Task: estimate the r2SCAN result for Sm6MoO12 (R-3) (remark: 4f moments left out).
Answer: total magnetic moment per atom 0.0 μB/atom

Task: estimate the r2SCAN result for FeIr3Al4 (P4/mmm).
Answer: bulk modulus B0 240 GPa

Task: estimate the r2SCAN result for HfZrCu2Ga2 (Pmc21).
Answer: heat of formation -0.5 eV atom⁻¹

Q: What does LDA give for SrGdBi (I4/mmm) (remark: the magnetic order is undecided)?
A: The maximum local magnetic moment is 7.26 Bohr magnetons, the saturation magnetization is 0.92 T, the unsigned degree of spin polarisation at EF is 4 % and the magnetic energy difference ΔE = E_other − EFM (lowest-energy other order) is 3 meV per magnetic atom.

Task: estimate the r2SCAN result for the (100) surface of CaSc2O4 (Pnma).
Answer: semilocal ionization energy 4.79 eV and depth of the conduction band minimum below the vacuum level in semilocal DFT 0.76 eV

Q: What does r2SCAN give for the (131) face of TaNb5C6 (C2/m)?
A: The surface energy γ is 1.6 J/m2.

Q: What does a Pourbaix diagram (r2SCAN, with tabulated energies of ions and oxides) give for LaZn2PN4 (I-42m) (pH: 7)?
A: The energy above the Pourbaix hull at pH = 7 and E = 1.23 V is 2.93 eV atom⁻¹, the atomic fraction lost to dissolution or gas evolution at pH 7 and 1.23 V (excluding O and H) is 75 % and the V(O-containing solid products)/V(parent) at pH 7, E = 1.23 V is 0.8.

Task: estimate the r2SCAN result for the (012) face of Hf4NiN2 (Cmcm) (ISPIN = 1).
Answer: work function 4.1 eV